Simulation summary

1. Sr3Cu2Zn2Sb4 (#164): LDA (remark: doubtful: it includes the strain energy of another functional's geometry) enthalpy of formation -0.62 eV/atom
2. FeCo4In5 (#123): r²SCAN (remark: doubtful) magnetic moment 0.62 Bohr magnetons per atom
3. TaNb3Pd2Si4 (#8): PET-OMat-S (machine-learned potential) enthalpy of formation -0.63 eV/atom
4. r-BN: BEEF-vdW (remark: doubtful: it relaxed to a cell whose proportions differ from the given one's by over 8%) hole effective mass (harmonic mean over directions) 0.990 m0
5. Ga3AlTeSe3 (#156), (0001) in-plane biaxial strain of +1.5%, no out-of-plane cell relaxation: HSE06+D3 theoretical bandgap energy 1.12 eV
6. TaCoGe2 (P4/nmm), on the lattice of HfCoGe2: vdW-DF2 average DOS within approximately ±0.2 eV of the Fermi level 0.730 states/eV per atom
7. BaV4O6 (#123), same cell size and shape as BaNb4O6: r²SCAN (remark: doubtful) average DOS within approximately ±0.4 eV of the Fermi level 0.449 states/eV per atom, spin polarization around the Fermi energy 36.25 %, maximum atom-resolved spin moment 1.651 μB
8. Ag2MnSnS4 (#82): LDA (remark: doubtful: the gap is so narrow that the bands may be inverted) electron band mass 0.13 m0
9. Cs3SF (#221), same cell size and shape as Rb3SF: evGW@r2SCAN (remark: doubtful: the result may have an error that comes from the set-up or the analysis) median ħω of optical transitions 10.63 eV
10. KScIn2Br6 (#146): PET-OMat-S (machine-learned potential) (remark: without LO-TO splitting) highest-frequency Γ mode without LO–TO splitting 213 cm^-1
11. Cu2HgPbS2Te2 (#42): HSE06 theoretical bandgap energy 0.00 eV
12. GaS (#166), ε = +2.4% along [11-20], all other strain components zero: HSE06+D3 theoretical bandgap energy 2.38 eV; vs experiment: GaS (3-layer polytype, R-3m): band gap 2.55 eV (film, room-temperature photoluminescence)
13. anatase HfO2 (#141): r²SCAN volume 13.8 Å3/atom; vs experiment: HfO2 (P21/c): volume 11.53 Å³/atom (diffraction)
14. Hf2Si3C5 (#119): rMS-RPBEl (remark: doubtful: it includes the strain energy of another functional's geometry) enthalpy of formation -0.13 eV/atom
15. Ta4Nb3 (#191): r2SCAN-L volume 18.6 Å3/atom
16. HfMo3V2N6 (#156): PBEsol volume 9.6 Å3/atom